Simulation summary

Task: estimate the RPBE result for Al₂GaNP₂ (No. 156) (at 3 GPa).
Answer: atomic volume 18 Å3/atom

Q: What does MACE-MPA-0 (machine-learned potential) give for LiInHf₂O₆ (No. 25)?
A: The atomic volume is 15 Å3/atom.

Task: estimate the PET-OMAD-S (machine-learned potential) result for ZrCd₂ (No. 139) (-1.5% biaxial strain in the (001) plane).
Answer: atomic volume 20 Å3/atom

Q: What does rigid-ion Morse (force field) give for beta-quartz SiO₂ (+2% biaxial strain in the (10-10) plane)?
A: The atomic volume is 14 Å3/atom.
Experiment gives unstrained SiO2 (P6222) a volume of 13.23 Å³/atom (diffraction).